Compound & Space group & Case & Method & Remark & Result & experiment \\
\hline
ordered MnSe$_{0.5}$Te$_{0.5}$ & P$\bar{4}$m2 & - & HSE03 & not the ground state & largest spin moment on one atom 4.537 μB & - \\
CaMnSSe & R3m & - & DFT-LDA & not the ground state & largest spin moment on one atom 4.245 μB & - \\
Ba$_2$NiSi$_2$O$_7$ & P2$_1$2$_1$2 & - & r2SCAN meta-GGA & - & largest spin moment on one atom 1.700 μB & - \\
CuFeSiO$_4$ & Pnma & - & PBE+U & - & largest spin moment on one atom 3.740 μB & - \\
CaMnO$_2$ & C2/m & under biaxial strain of -2.4% in the (001) plane & DFT (PBE) & - & largest spin moment on one atom 4.406 μB; mean in-plane stress, positive in tension -6.399 GPa & - \\
RbFeAsO4 & Pna21 & - & PBE+U & - & largest spin moment on one atom 3.720 μB & - \\
L10 FePd & - & AFM, alternating (110) planes & DFT (PBEsol) & - & largest spin moment on one atom 2.743 μB; energy relative to the ferromagnetic start 309.3 meV per Fe atom & FePd (P4/mmm): ordered moment = 3.01 μB (for Fe, extrapolated from room temperature to 0 K, by neutron diffraction) \\
Sc$_4$CrB$_3$ & P6$_3$/mmc & - & DFT (PBE) & - & largest spin moment on one atom 3.730 μB & - \\
CsTiCl$_3$ & P6$_3$/mmc & (0001) plane strained biaxially by -1.5%, remaining dimensions unchanged & vdW-DF-cx & doubtful: the k-mesh, or the interpolation on it, may be too coarse & largest spin moment on one atom 0.979 μB & - \\
NiBr$_2$ & R$\bar{3}$m & under biaxial strain of +1.6% in the (0001) plane & DFT-LDA & - & largest spin moment on one atom 1.340 μB & unstrained NiBr2 (CdCl2 type, R-3m): ordered moment = 2 μB (for Ni) \\
NaCu$_2$CrF$_7$ & C2/c & - & PBE+U & - & largest spin moment on one atom 2.950 μB & - \\
SrNb$_2$V$_2$O$_{11}$ & R$\bar{3}$m & - & r2SCAN meta-GGA & - & largest spin moment on one atom 0.000 μB & - \\
Gd$_2$O$_2$Te & I4/mmm & - & DFT-LDA & - & largest spin moment on one atom 6.865 μB & - \\
HgV$_2$P$_4$O$_{14}$ & P$\bar{1}$ & under biaxial strain of -2% in the (010) plane & DFT (PBE) & - & largest spin moment on one atom 1.419 μB & - \\
Mn2P2S3Se3 & Cm & -1.5% biaxial strain in the (001) plane & rev-vdW-DF2 & - & largest spin moment on one atom 4.117 μB; energy relative to the unstrained cell 3.857 meV/atom; mean in-plane stress, positive in tension -1.868 GPa & unstrained MnPS1.5Se1.5 (alloy, layered rhombohedral, MnPSe3 type, R-3): ordered moment = 4.37 μB (for Mn, 15 K, neutron magnetic PDF) \\
RbCuVO$_4$ & P31c & - & PBE+U & - & largest spin moment on one atom 0.580 μB & - \\